According to GGA-PBEsol, Pd4InGaAl4 (C2/m) has a bulk modulus B of 134 GPa.
At the r2SCAN meta-GGA level, Be3 S5 Se1 Zn3 (#156) (remark: without LO-TO splitting) shows a highest-frequency Γ mode without LO–TO splitting of 628 1/cm.
At the HSE06 hybrid DFT level, CsCl-type PdIn (-1% biaxial strain in the (111) plane) shows a calculated electronic band gap of 0.00 eV. When unstrained PdIn (B2, Pm-3m) is measured, the band gap is 0 eV (a metal, no gap).
At the HSE06 hybrid DFT level, Ba4CuPdO6 (C2/m) shows a calculated electronic band gap of 0.00 eV.
At the DFT-LDA level, lithium monosilicide (#156) shows a V/N of 16.5 Å^3/atom. In the lab, LiSi (I41/a) shows a volume of 15.70 Å³/atom (293 K, diffraction).
At the GGA-PBEsol level, Ag1 Au1 Sn8 (#21) shows a unit-cell edge length a of 6.508 Å, a unit-cell edge length b of 11.68 Å, a length of lattice vector c of 6.561 Å, a volumetric mass density of 8.354 g cm⁻³ and an avg. NN distance rNN of 2.861 Å.
According to r2SCAN meta-GGA, Ag2 Au4 Ba1 Sr1 Zn4 (#12) has a unit-cell edge length a of 16.55 Å, a unit-cell edge length b of 4.514 Å, a length of lattice vector c of 7.793 Å, a volumetric mass density of 9.631 g cm⁻³, an avg. NN distance rNN of 2.772 Å and a lattice angle β of the conventional cell of 118.0 degrees.
At the PET-OMat-S (machine-learned potential) level, Mo1 Rh1 V2 (#225) shows a formation energy per atom of -0.21 eV atom⁻¹.
At the vdW-DF3-opt1 level, Au3 Zn1 (#194) shows a V/N of 16.5 Å^3/atom. Experiment gives Au3 Zn1 (Cmce) a volume of 16.26 Å³/atom (diffraction).
According to mBEEF, TlMgZnBO3Br2 (R3) has an average electron effective mass of 0.58 m_0.
According to HSE06+D3, Cd1 I6 Pb2 (#162) (-2.25% biaxial strain in the (0001) plane, other dimensions held) has a calculated electronic band gap of 3.09 eV.
At the GGA-PBEsol level, Ag2 Ba1 F2 Mg1 Te2 (#99) shows a frequency of the lowest Γ-point optical mode (negative values denote imaginary frequencies) of -157.5 1/cm.
At the HSE06 hybrid DFT level, BaCd2Pb3S6 (C2/m) shows a calculated direct gap Eg,dir of 1.776 eV.
At the GGA-PBEsol level, MgWO4 (Cmcm) shows a bulk modulus B of 62 GPa. Experimentally, MgWO4 (wolframite, P2/c) has a bulk modulus of 160 GPa (powder, high-pressure x-ray diffraction).
According to HSE06 hybrid DFT, scrutinyite-type stannic oxide has a calculated electronic band gap of 3.14 eV. As measured, SnO2 (Pbcn) has a band gap of 3.74 eV (film, optical transmission).
At the MACE-MPA-0 (machine-learned potential) level, barium carbonate (#44) shows a V/N of 16.7 Å^3/atom. Experimentally, BaCO3 (Pnma) has a volume of 15.23 Å³/atom (298 K, diffraction).
According to mBEEF, PbHg2Zn2Se5 (I-4m2) has a calculated electronic band gap of 0.87 eV.
At the SevenNet-l3i5 (machine-learned potential) level, Cd2 Cu1 Ga1 Se4 (#82) (-3.6% biaxial strain in the (110) plane) shows a total energy per atom referenced to zero strain of 16.77 meV per atom and an average in-plane stress (tensile positive) of -2.862 GPa.
According to N12, C2 Cs1 N2 Rb1 (#25) has a V/N of 29.2 Å^3/atom.
According to vdW-DF3-opt2, InGaAl2Sb4 (P-4m2) has a V/N of 30.8 Å^3/atom.
At the HSE06 hybrid DFT level, Nb5 Pt2 Ta3 (#38) (+3.6% shear strain between [010] and [100]) shows a calculated electronic band gap of 0.00 eV.
According to r2SCAN meta-GGA, C1 Ga4 N2 O1 (#121) has a volumetric mass density of 5.886 g cm⁻³, an avg. NN distance rNN of 1.954 Å, a unit-cell edge length a of 4.528 Å, a length of lattice vector c of 9.215 Å and an average of the 4 shortest interatomic distances from the Ga site of 1.973 Å.
At the r2SCAN meta-GGA level, Mg1 S3 Te2 Zn4 (#44) shows a frequency of the lowest Γ-point optical mode (negative values denote imaginary frequencies) of 42.22 1/cm.
According to SevenNet-l3i5 (machine-learned potential), Be3 Hg1 S3 Te1 (#160) has an arithmetic mean of the Voigt and Reuss shear moduli of 8.35 GPa, a Young's modulus (Voigt–Reuss–Hill average) of 21.90 GPa, a c11 of 88.04 GPa, a c12 of 38.01 GPa, a c13 of 1.81 GPa and a c33 of 9.53 GPa.
According to r2SCAN meta-GGA, Sc2GaCu3O6 (C2/m) has a calculated electronic band gap of 2.33 eV.
According to PET-OMAD-S (machine-learned potential), Au2 Hg1 Sc1 Si2 (#187) has a V/N of 17.8 Å^3/atom.
According to GGA-PBEsol, wurtzite InAs (P63mc) (-1.6% uniaxial strain along [0001]) has a V/N of 28.0 Å^3/atom. In the lab, unstrained InAs (F-43m) shows a volume of 27.79 Å³/atom (diffraction).
According to WC, hexagonal-diamond Ge (P63/mmc) has a V/N of 23.5 Å^3/atom. Experimentally, Ge (Fd-3m) has a volume of 22.64 Å³/atom (298 K, diffraction).
At the GGA-PBEsol level, Ag1 F5 Fr1 (#12) (+2% biaxial strain in the (010) plane, other dimensions held) shows an electronic density of states near the Fermi level (within about 0.2 eV) of 0.074 states/eV per atom, a total energy per atom referenced to zero strain of 1.597 meV per atom and an average in-plane stress (tensile positive) of 0.642 GPa.
At the HSEsol level, Cu3 Nb2 (#71) shows a V/N of 13.9 Å^3/atom.
According to GGA-PBEsol, Al1 Au2 Mg1 (#123) has a frequency of the lowest Γ-point optical mode (negative values denote imaginary frequencies) of 53.97 1/cm, a phonon-limited basal-plane resistivity at 300 K of 8.867 μΩ cm, an e-ph resistivity at 300 K (I ∥ c) of 11.26 μΩ cm, an electron-phonon coupling strength λ of 0.515 and an electron mean free path λ (300 K) of 11.83 nm.
According to DFT-LDA, K2PtCl6-type potassium hexahydridosilicate has a formation energy per atom of -0.31 eV atom⁻¹.